| crystal | space group | method | result | observed |
|---|---|---|---|---|
| Li2ReP | P4/nmm | r2SCAN | net magnetization 0.00 Bohr magnetons per atom | - |
| TiTa8Te | P4/nmm | the learned potential PET-MAD, at its own relaxed structure and not DFT's | V0 (MLIP-relaxed structure) 19.19 Å3/atom; MLFF-predicted E_form after MLFF relaxation -0.137 eV/atom; MLIP energy above competing phases (MLIP-relaxed structures) 28 meV/atom | - |
| CsCr2F6 | Fd-3m | PBE | largest atom-resolved magnetic moment 2.83 μ_B; magnetization 0.55 T; absolute DOS spin polarization at EF 100 %; lowest energy among non-FM spin configurations, referenced to FM 29 meV per magnetic atom | - |
| Li3Ni2MnO6 | C2/m | r2SCAN | density 4.73 g/cm³; energy relative to competing phases 38 meV/atom; cohesive energy 4.66 eV/atom; electronic DOS g(EF) 0.32 per eV per atom | - |
| CaPb2TeO6 | P2_1/c | r2SCAN | density 7.90 g/cm³; energy relative to competing phases 10 meV/atom; cohesive energy 4.42 eV/atom | CaPb2TeO6 (monoclinic): density 7.888 g/cm³ (X-ray density) |
| tsumoite (BiTe) | - | PBE | E_form -0.20 eV/atom | formation enthalpy -34 kJ/mol (298 K, EMF of concentration cells) |
| NaMnZr2F11 | C2/m | PBE | net magnetization 0.00 Bohr magnetons per atom | - |
| FeOF | P2_1/c | r²SCAN+U | mean atomic volume 11.1 Å3/atom | - |
| Li3SbO4 | P2/c | r2SCAN | net magnetization 0.00 Bohr magnetons per atom | - |
| RuSbO4 | I4_1md | r2SCAN | energy relative to competing phases -8 meV/atom | - |
| Ni(OH)3 | P1 | r²SCAN+U+rVV10 | density 3.90 g/cm³; energy relative to competing phases 35 meV/atom | - |
| K2AgBiCl6 | Fm-3m | r²SCAN+rVV10 | density 3.36 g/cm³; energy relative to competing phases 81 meV/atom; cohesive energy 3.07 eV/atom | - |